Calculated properties

| Compound | Symmetry | Theory | Result | expt. |
|---|---|---|---|---|
| Mn$_3$Ni$_4$Al | Im$\bar{3}$m | r2SCAN meta-GGA | magnetic moment 1.9 Bohr magnetons per atom | - |
| Rb$_2$CuAuC$_4$ | P$\bar{3}$m1 | r2SCAN meta-GGA | calculated energy gap 2.4 eV | - |
| Na3Mn2Sb3O12 | P2 | r²SCAN+U | formation energy from the elements -1.8 eV/atom | - |
| NaAgI$_2$ | Cmmm | a fit to the RPA's screening (on r²SCAN's bands) | screening parameter μ 1.17 Å⁻¹ | - |
| Bi$_2$Te$_3$ | P$\bar{3}$m1 | r²SCAN+rVV10 | G-modulus 14 GPa; tensile modulus 35 GPa | Bi2Te3 (R-3m): shear modulus 18 GPa (polycrystal, 300 K, resonant ultrasound), Young's modulus 32.4 GPa (single crystal, bulk, nanoindentation) |
| Cs$_6$AuO$_2$Cl | P$\bar{6}$m2 | r2SCAN meta-GGA | magnetic moment 0.0 Bohr magnetons per atom | - |
| V$_4$Os$_2$BeSi | P1 | r2SCAN meta-GGA | magnetic moment 0.0 Bohr magnetons per atom | - |
| Nb$_3$SeBr$_7$ | P3m1 | r²SCAN+rVV10 | cell volume per atom 26 Å³/atom | - |
| Fe$_3$Ir$_4$Al | P4/mmm | r2SCAN meta-GGA | cell volume per atom 13 Å³/atom | - |
| K2TcH9 | R32 | r2SCAN meta-GGA | formation energy from the elements -0.3 eV/atom | - |
| CuCrO$_4$ | Cmcm | r²SCAN+rVV10 | G-modulus 43 GPa; tensile modulus 112 GPa | - |
| LaPtGe$_2$ | Cmcm | r2SCAN meta-GGA | formation energy from the elements -1.0 eV/atom | - |
| (SOCl$_2$)$_2$(Cl$_2$) | P$\bar{1}$ | r²SCAN+D4 | cell volume per atom 25 Å³/atom | - |
| Sr$_2$MgO$_2$Cl$_2$ | I4/mmm | HSE06 hybrid DFT | calculated direct gap E$_g$^dir 5.59 eV | - |
| LiLaO$_2$ | P3m1 | r²SCAN+rVV10 | magnetic moment 0.0 Bohr magnetons per atom | - |
| NaFeO$_2$ | I$\bar{4}$2d | PBE+U | site magnetic moment (max.) 3.59 Bohr magnetons; spontaneous magnetization 0.00 T; energy by which FM order is favored over the best competing order -340 meV per magnetic atom | NaFeO2 (R-3m): saturation moment per atom 1.25 μB (in a saturating field, pulsed-field magnetization to 25 T); NaFeO2 (β, Pna21): ordered moment 4.2 μB (for Fe, 290 K) |